First-principles data

Calculations on BaNi4O8 (R-3m) with DFT-HSE06 yield a largest spin moment on one atom of 1.726 μB.

With rMS-RPBEl, we obtain for MoVSe4 (P-6m2) a largest spin moment on one atom of 1.082 μB.

With optB88-vdW+U+SOC, we obtain for PrAlO3 (R-3c) a largest spin moment on one atom of 1.859 μB and a largest orbital moment on one atom, in size of 0.358 μB.

Calculations on MgCdCo2O4 (R3m) with DFT-HSE06 (remark: not the ground state) yield a largest spin moment on one atom of 2.592 μB.

With DSH, we obtain for FeCuC5N6O (I4mm) (-2.4% biaxial strain in the (001) plane) a largest spin moment on one atom of 1.107 μB.

With DFT-HSE06, we obtain for PdNiCl6 (R-3) (remark: not the ground state) a largest spin moment on one atom of 1.618 μB.

With DFT-HSE06, we obtain for Ag2FeInO4 (C2/m) a largest spin moment on one atom of 4.203 μB.

With rVV10, we obtain for CaMgVI6 (P312) (+2% biaxial strain in the (0001) plane) a largest spin moment on one atom of 2.741 μB, an energy relative to the unstrained cell of 4.282 meV/atom and a mean in-plane stress, positive in tension of 0.933 GPa.

Calculations on CsLiMnTe2 (I-4m2) (+0.8% biaxial strain in the (001) plane) with MS-B86bl (remark: not the ground state) yield a largest spin moment on one atom of 4.409 μB, an energy relative to the unstrained cell of 0.599 meV/atom and a mean in-plane stress, positive in tension of 0.335 GPa.

With DFT (LDA), we obtain for CoSnCl5F (P1) a largest spin moment on one atom of 2.445 μB.

With r2SCAN+D3(BJ)-ATM, we obtain for MgVBr4 (P2/m) a largest spin moment on one atom of 2.700 μB.

Calculations on K2RbErI6 (R3) with DFT-HSE06 yield a largest spin moment on one atom of 2.963 μB.

With DFT-PBEsol, we obtain for LiFeF6 (P312) (on the lattice of LiRuF6) (remark: doubtful: two programs disagree under PBEsol) a largest spin moment on one atom of 2.222 μB.

Calculations on Rb4IrO4 (C2/m) (on the lattice of Cs4IrO4) with DFT-r2SCAN yield a largest spin moment on one atom of 1.387 μB.

Calculations on cesium hexafluoroosmate(V) (R-3) (+1.5% uniaxial strain along [1-100]) with r2SCAN+D3(BJ)-ATM yield a largest spin moment on one atom of 1.674 μB, an energy relative to the unstrained cell of 0.347 meV/atom and a uniaxial stress, positive in tension of 0.417 GPa.

With DFT-HSE06, we obtain for Ca2FeO3 (P-3m1) a largest spin moment on one atom of 3.655 μB.

Calculations on CuNiGe3O8 (Cm) with PBEsol+U yield a largest spin moment on one atom of 1.776 μB.

Calculations on Cd2MnI2Cl4 (C2/m) with LDA (VWN) yield a largest spin moment on one atom of 4.408 μB.

Calculations on LiRuP2O6 (R3) with DFT-r2SCAN yield a largest spin moment on one atom of 0.659 μB.

With DFT-PBEsol, we obtain for CuSnO2 (P6_3/mmc) (remark: doubtful: two programs disagree under PBEsol) a largest spin moment on one atom of 0.652 μB.

Calculations on chromium(III) chloride (R-3c) (on the lattice of MoCl3) with DFT (LDA) yield a largest spin moment on one atom of 2.649 μB. When unstrained CrCl3 (hexagonal) is measured, the ordered moment is 2.7 μB (for Cr, neutron diffraction).

Calculations on TiVS3Se (Cm) with HSE03 yield a largest spin moment on one atom of 1.392 μB.

Calculations on CaCoOS (Cmc2_1) with DFT-PBEsol yield a largest spin moment on one atom of 1.815 μB. As measured, CaCoOS (P63mc) has an ordered moment of 2.72 μB (for Co, 8 K, neutron powder diffraction).

With DFT-PBEsol, we obtain for Ba2Er2O5 (C2/m) (+2.25% biaxial strain in the (010) plane) a largest spin moment on one atom of 2.861 μB, an energy relative to the unstrained cell of 5.700 meV/atom and a mean in-plane stress, positive in tension of 2.379 GPa.